[r²SCAN] SrRuP2O8 [C2/m]: lattice constant a = 7.956 Å, lattice constant b = 5.231 Å, lattice constant c = 7.415 Å
[PBEsol] Sc5Te3 [P-31m, trigonal], indium incorporated on the scandium sublattice (In(Sc)) (5-fold site), 1 out of 30: substitution energy = 1.1 eV
[LDA] Sc4IrCo2 [R-3m, rhombohedral], zinc incorporated on the cobalt sublattice (Zn(Co)), 1 out of 8 (remark: doubtful: it includes the strain energy of another functional's geometry): substitution energy = -0.3 eV
[r2SCAN+SOC] triuranium silicide (U3Si) [I4/mcm, tetragonal], (101) face, 4.8 Å thick film (remark: doubtful: it includes the strain energy of another functional's geometry): surface energy = 1.8 J/m2
[r²SCAN] monoclinic gadolinium niobate, (010) face, 16.5 Å thick film: computed band gap = 3.8 eV [measured: GdNbO4 (C2/c): optical gap = 4.93 eV (from a fit that allows for excitons, at an unstated temperature, by diffuse reflectance, on a powder)]
[PBEsol] MgZnO2 [P-421m], neutral O vacancy (next to 1 Mg and 3 Zn), 32-atom cell, from the pure elements: formation energy = 4.3 eV
[HSE06+D3(BJ)] Nb4MoS10 [R3m, rhombohedral], neutral niobium vacancy (V(Nb)) (site 4 of 4), 45-atom simulation cell, with respect to the elemental phases (remark: doubtful: it includes the strain energy of another functional's geometry): formation energy = 5.9 eV
[r²SCAN] Nb2MnPd [P4/mmm, tetragonal], copper incorporated on the palladium sublattice (Cu(Pd)), 1 out of 8: lattice constant a = 2.908 Å, lattice constant c = 7.224 Å, mean distance from the doped site to its 12 nearest neighbours = 2.880 Å, change in volume per atom = -0.365 %
[HSE06] ZrPd2Cu, (100)-oriented film, ~8 Å thick ({110} of the parent tetragonal lattice), outermost Cu replaced by Ni: computed band gap = 0.0 eV
[MACE-MPA-0 (machine-learned potential)] VPt3 [Pm-3m], Mg substituting for Pt, 1 in 24: substitution energy = -0.1 eV
[rVV10] NiTa2F12 [P-1, triclinic], 2D sheet, 1 monolayer: electron affinity = 6.3 eV
[GAM] LuTlS2 [R-3m, rhombohedral], (11-20) face, 5.8 Å thick film: computed smallest direct gap = 1.236 eV
[GAM] NiAg7Al8 [Pm-3m]: density of states within about 0.4 eV of the Fermi level = 0.404 states/eV per atom, highest zone-centre vibration of the computed cell = 291.1 cm⁻¹
[r²SCAN] CsNa2Bi [P-3m1, trigonal], selenium incorporated on the bismuth sublattice (Se(Bi)), 1 out of 8: substitution energy = -1.3 eV
[HSE06+D3(BJ)] ordered In3Se3.5S0.5 [C2/m, monoclinic], pair in the close arrangement: density of states within about 0.4 eV of the Fermi level = 0.149 states/eV per atom
[r²SCAN] germanium disulfide (GeS2) [I-42d, tetragonal]: computed widest gap near the Fermi level = 2.967 eV, computed gap between filled and empty levels = 2.967 eV [measured: GeS2 (phase not stated): band gap = 3.4 eV]
[LDA] PbMn2Br6 [C2/m, monoclinic], 2D sheet, 2 layers thick: electron effective mass = 1.32 m_e
[PBEsol] GaAl3As3Sb [Pmm2, orthorhombic], neutral interstitial fluorine atom (F(i)), 32-atom simulation cell: computed widest gap near the Fermi level = 0.763 eV, computed gap between filled and empty levels = 0.000 eV
[HSE06] PdSnSe3, phosphorus incorporated on the selenium sublattice (P(Se)) (next to 3 Pd) in a sheet, 1 out of 12 (remark: doubtful: it includes the strain energy of another functional's geometry): substitution energy = 0.3 eV
[HSE06] SnGe5Si8 [Cm, monoclinic]: computed widest gap near the Fermi level = 0.762 eV, computed gap between filled and empty levels = 0.762 eV
[r²SCAN] MgZr2Pt2 [P4/mbm], neutral Pt-on-Zr antisite, 30-atom cell, from the pure elements: formation energy = 1.3 eV
[PBEsol] Zr2PtNiGe4 [Pm, monoclinic], gallium incorporated on the germanium sublattice (Ga(Ge)) (next to 2 Ni and 1 Pt), 1 out of 16: substitution energy = -0.1 eV
[MACE-MPA-0 (machine-learned potential)] Sn4S6SeTe [Cm, monoclinic], antimony incorporated on the tin sublattice (Sb(Sn)) (next to 5 S and 1 Te), 1 out of 8: substitution energy = 0.7 eV
[HSE06] ordered Cd0.2Zn0.8O [I-4, tetragonal], (100) face, 11.0 Å thick film: electron affinity = 4.6 eV